Compound	Symmetry	Case	Functional	Volume per atom [Å³ per atom]	experiment
dibarium nitride	P4/nmm	-	HSE06	45	Ba2N (R-3m): volume = 35.03 Å³/atom (293 K, diffraction)
LuAuF$_{6}$	R$\bar{3}$	-	HSE06	19	-
Ti2WNbRu4	P4/mmm	-	r2SCAN	15	-
InAlN2	R-3m	-	PET-OMAD-S+D3(BJ) (machine-learned potential)	10	-
MoNi$_{2}$Al$_{3}$	P4/mmm	-	PBEsol	13	-
LaAuGe	P$\bar{6}$m2	-	HSE06	24	LaAuGe (P63mc): volume = 23.45 Å³/atom (diffraction)
LuScIn$_{2}$N$_{4}$	P2/m	-	PET-OMAD-S (machine-learned potential)	12	-
IrPdO$_{4}$	Cmmm	-	HSE06	11	-
Ti$_{4}$Co$_{3}$Cu	Pmmm	-	PBEsol	13	-
Hg$_{2}$Cd$_{3}$	C2/m	-	PBEsol	22	-
TaW$_{3}$	Immm	-2% equibiaxial strain in (001)	HSE06	16	-
MgAg$_{2}$SnSe$_{3}$Te	Cm	-	r2SCAN	29	-